DFT results

compound	symmetry	case	functional	remark	result	expt.
CrRu3 (11-20)	P-6m2	slab thickness = 6.7 Å	DFT (PBEsol)	doubtful	electronic density of states near the Fermi level (within about 0.2 eV) 1.208 states/eV per atom	-
Hf4V3Fe3W2	R-3m	-	r2SCAN meta-GGA	-	electronic density of states near the Fermi level (within about 0.4 eV) 0.970 states/eV per atom; spin polarization near E_F 16.04 %; max. atomic spin moment m_s 2.367 μB	-
Pb4SnTe5 (100)	I4/mmm	slab thickness = 9.1 Å	r2SCAN meta-GGA	-	EA 3.77 eV	-
ordered PtS0.5Se1.5	-	sheet	HSE06 hybrid DFT	-	cell parameter a 3.647 Å; b-axis length 12.63 Å; thickness between the outermost atoms 2.771 Å	-
Ni5Si	P-62m	Ag substituting for Ni (next to 9 Ni and 3 Si), 1 in 30	r2SCAN meta-GGA	-	substitution energy 1.62 eV	-
CaV2O5	Pmmn	-	HSE03	not the ground state; doubtful	computed maximum gap around the Fermi energy 2.783 eV	-
Cu4Mg2SiGeSe3S5	Cm	-	PET-OMAD-S+D3(BJ) (machine-learned potential)	-	heat of formation -0.63 eV atom⁻¹	-
RhNi4 (110)	I4/mmm	slab thickness = 7.2 Å	MACE-MPA-0 (machine-learned potential)	-	surface energy 2.51 J/m²	-
RbCa2Cl5	Immm	-	BLYP+D3(BJ)	doubtful: it includes the strain energy of another functional's geometry	heat of formation -2.78 eV atom⁻¹	-
Ag6TaNbS8	P-4m2	neutral sulfur vacancy defect (v(S)) (next to 3 Ag and 1 Nb), relative to the pure elements, supercell of 32 atoms	MACE-MPA-0 (machine-learned potential)	-	formation energy E_f 2.59 eV	-
Sc3Ir2Ga4	C2/m	-	r2SCAN meta-GGA	-	cell parameter a 9.890 Å; b-axis length 4.404 Å; cell parameter along the c axis 8.050 Å; density 8.653 g/cm^3; nearest-neighbor distance averaged over all atoms 2.616 Å; β (conventional cell) 119.1 degrees	-
Ti6Bi2P	P-62m	-	DFT (PBEsol)	-	heat of formation -0.57 eV atom⁻¹	-
U2Co3Ge	P63/mmc	-	SevenNet-0 (machine-learned potential)	-	cell volume per atom 14.8 Å³ per atom	-
Ga3Al4P7	Imm2	Zn substituting for Al (site 1 of 2), 1 in 8	rMS-RPBEl	-	computed maximum gap around the Fermi energy 1.697 eV; computed E_LUMO − E_HOMO 0.000 eV	-
A15 Mo3Ge	-	magnesium-on-germanium substitution (Mg(Ge)), substitution level 1/8	optB88-vdW	-	electronic density of states near the Fermi level (within about 0.4 eV) 0.510 states/eV per atom	-
BaInAgSSe2	Cmcm	-	HSE06 hybrid DFT	-	cell volume per atom 25.3 Å³ per atom	-
Pd2NiAu	R-3m	-	DFT (PBEsol)	without LO-TO splitting	highest-frequency Γ mode without LO–TO splitting 255 cm^-1	-
ordered MoS1.5Se0.5	R3m	-	r2SCAN+rVV10	-	computed maximum gap around the Fermi energy 0.247 eV; computed E_LUMO − E_HOMO 0.247 eV	MoS1.5Se0.5 (alloy, P63/mmc): optical gap = 1.79 eV (1 layer, photoluminescence)
Ta2Mo4B3C	Amm2	-	r2SCAN meta-GGA	-	cell volume per atom 11.6 Å³ per atom	-
Pd6NiAg2Sn3	C2/m	-	DFT (PBEsol)	-	mixing enthalpy with respect to P4/mmm Pd2NiSn and P4/mmm Pd2AgSn 8.213 meV atom⁻¹	-
Fr2Ni3Te4	Fmmm	-	r2SCAN+rVV10	-	m_e* 0.73 m0	-
Hf2ZrTiPt4S16	C2/m	-	r2SCAN+D3(BJ)	-	heat of formation -1.07 eV atom⁻¹	-
Li5RuO4	C2/m	-	DFT (PBEsol)	-	cell volume per atom 10.0 Å³ per atom	-
ScHf3Al8	P3m1	neutral nitrogen interstitial (N(i)), supercell of 36 atoms	DFT (PBEsol)	-	electronic density of states near the Fermi level (within about 0.4 eV) 0.386 states/eV per atom	-
Sc4AlInN6	Cmmm	-	MS2	doubtful: it includes the strain energy of another functional's geometry	mixing enthalpy with respect to I4/mmm Sc2InN3 and I4/mmm Sc2AlN3 19.83 meV atom⁻¹	-
InAl4N5	Imm2	neutral Al vacancy (site 1 of 2), 50-atom cell, from the pure elements	DFT (PBEsol)	-	formation energy E_f 9.51 eV	-
Ta3V2Ni	Cmmm	-	r2SCAN meta-GGA	-	average nearest-neighbor distance around Ta (CN = 8) 2.703 Å	-
Rh6CuAl5	Cmmm	-	r2SCAN meta-GGA	-	cell volume per atom 13.1 Å³ per atom	-
WTiO4 (001)	P21	slab thickness = 15.2 Å	r2SCAN+rVV10	-	EA 5.89 eV	-
W2SSe2Te	P3m1	-	HSE06+D3(BJ)	-	computed maximum gap around the Fermi energy 0.923 eV; computed E_LUMO − E_HOMO 0.923 eV	-
SrMg4La	F-43m	neutral oxygen interstitial (O(i)), supercell of 24 atoms	r2SCAN+D3(BJ)-ATM	-	electronic density of states near the Fermi level (within about 0.4 eV) 0.706 states/eV per atom	-
La2Rh2Zn (001)	C2/c	slab thickness = 3.8 Å	HISS	-	E_vac − E_F 2.80 eV	-